First-principles data

## strontium lead fluoride (SrPbF4) in #129
LAK results
remark: doubtful: it includes the strain energy of another functional's geometry
formation enthalpy: -3.46 eV/atom

## ordered Cd0.5Zn0.5S0.75Se0.25 in #25
MS2 results
CBM effective mass: 0.16 m0

## intermetallic CuTaRuCo5 in #25
MACE-MPA-0 (machine-learned potential) results
Hill-averaged shear modulus GH: 86.48 GPa
E_VRH: 226.2 GPa
Voigt-Reuss-Hill Poisson ratio ν_VRH: 0.308
speed of sound (longitudinal, polycrystalline): 5.351 km s⁻¹
vt (polycrystal): 2.818 km s⁻¹
Debye characteristic temperature from elastic data: 407.5 K

## platinum nickel germanide (PtNiGe2) in #11, under biaxial strain of +1% in the (001) plane, other dimensions fixed
SCAN results
theoretical Eg: 0.00 eV

## TiMoS3Se in #156
rev-vdW-DF2 results
formation enthalpy: -1.08 eV/atom

## intermetallic BaAu5 in #191
r2SCAN results
a: 5.827 angstrom
mass density: 13.95 g/cm^3
mean nearest-neighbor separation: 2.916 angstrom
shortest Au nearest-neighbour distance: 2.827 angstrom
largest Au–ligand distance in the first coordination shell: 2.913 angstrom
observed: a = 5.69, c = 4.542 Å (diffraction)

## potassium chromium fluoride (KCrF3) in #140
MACE-MPA-0 (machine-learned potential) results
remark: doubtful: it relaxed to a cell whose proportions differ from the given one's by over 8%
V/N: 15.1 Å3/atom
observed: volume = 14.69 Å³/atom (diffraction)

## wurtzite InN in #186
MACE-MPA-0 (machine-learned potential) results
remark: without LO-TO splitting
highest phonon wavenumber at q = 0 (without LO–TO splitting): 550 cm⁻¹
observed: InN (F-43m): highest zone-centre phonon = 457 cm⁻¹ (film, Raman scattering)

## Cu4In3Sn in Pmm2
PBE results
formation enthalpy: 0.02 eV/atom

## alpha-Y
PBE results
mass density: 4.497 g/cm^3
mean nearest-neighbor separation: 3.538 angstrom
a: 3.653 angstrom
cell length c: 5.680 angstrom
mean distance d_avg of the 12 nearest atoms from the Y site: 3.596 angstrom
observed: density = 4469 kg/m³ (293 K), a = 3.67 Å (hcp, 99.5% pure)

## intermetallic LiAgSn2 in #164
PBE results
a: 4.448 angstrom
cell length c: 5.456 angstrom
mass density: 6.257 g/cm^3
mean nearest-neighbor separation: 2.782 angstrom
shortest Ag nearest-neighbour distance: 2.728 angstrom
largest Ag–ligand distance in the first coordination shell: 2.837 angstrom

## nickel tin antimonide (Ni3Sn2Sb2) in #12, +2% equibiaxial strain in (001)
PET-OMat-S (machine-learned potential) results
V/N: 18.8 Å3/atom

## LaAgZnAs2 in P3m1, +5.4% shear strain between [1-100] and [0001]
PBEsol results
lowest q = 0 optical phonon frequency ν_opt (minus sign if imaginary): 55.26 cm⁻¹

## niobium vanadium carbide (NbVC2) in #160
PET-OMAD-S (machine-learned potential) results
formation enthalpy: 0.12 eV/atom

## FeAl in Pm-3m
SevenNet-0 (machine-learned potential) results
V/N: 11.8 Å3/atom
observed: volume = 12.32 Å³/atom (diffraction)

## iridium platinum germanide (IrPt3Ge4) in #6
PBE results
mean density of states in a window of roughly ±0.2 eV centred on EF: 0.320 states/eV per atom